Simulation summary

1. (1 0 0) monoclinic Au3Pd4Ta2 surface (C2/m, no. 12), 8.4 Å film: MACE-MPA-0 (machine-learned potential) surface energy 1.94 J/m²
2. hexagonal ZnTi4N3 (P63/mmc, no. 194): HISS density of states within about 0.4 eV of the Fermi level 0.330 states/eV per atom
3. MnBi2GeS6 (R3), neutral Bi vacancy (site 1 of 2), 30-atom cell: DFT (r2SCAN) (remark: not the ground state; doubtful: the cells may differ in a second way, such as a distortion that only some of them made, so their differences needn't come from the stated change) net spin moment of the cell 10 μB, largest spin moment on one atom 4.206 μB
4. Heusler ScPd2Al (Fm-3m), (110) surface, 8.9 Å film: DFT (r2SCAN) (remark: doubtful) density of states within about 0.2 eV of the Fermi level 0.528 states/eV per atom
5. orthorhombic RbC (Pnma, no. 62): DFT-PBEsol lattice constant a 9.267 Å, lattice constant b 4.681 Å, lattice constant c 9.665 Å, density 3.088 g/cm³, mean distance to the nearest neighbour 2.178 Å, shortest distance between two atoms 1.266 Å [observed: a = 9.048, b = 4.837, c = 9.932 Å (powder, on the paper's own axes)]
6. (1 1 0) monoclinic Tl2MgCl4 surface (C2/m, no. 12), 10.8 Å film: SCAN electron affinity 2.52 eV
7. tetragonal CoAg2Ca2O2S2 (I4/mmm, no. 139): BEEF-vdW (remark: doubtful: the average over energy may be far from the value at the Fermi level itself, and can even change the other way) density of states within about 0.4 eV of the Fermi level 0.400 states/eV per atom
8. tetragonal ordered Sc0.25In0.5Al0.25N (I-4, no. 82): DFT (r2SCAN) lattice constant a 4.798 Å, lattice constant c 9.611 Å, density 5.368 g/cm³, mean distance to the nearest neighbour 1.995 Å, shortest distance between two atoms 1.905 Å
9. ferberite (iron tungstate), (0 0 1)-oriented surface, 9.8 Å film: DFT-PBEsol net moment 0.67 μB per atom
10. monoclinic Ru3Ca2O8 (C2/m, no. 12): MACE-MPA-0 (machine-learned potential) energy of formation -1.76 eV per atom
11. ZnInAsSe (R3m), (11-20) surface, 4.2 Å film: hybrid DFT (HSE06) electron affinity 3.26 eV
12. orthorhombic ordered In0.5Al0.5P0.5Sb0.5 (Pmc21, no. 26), Sn_Sb, 1 in 8: r²SCAN+SOC (remark: doubtful) substitution energy 0.88 eV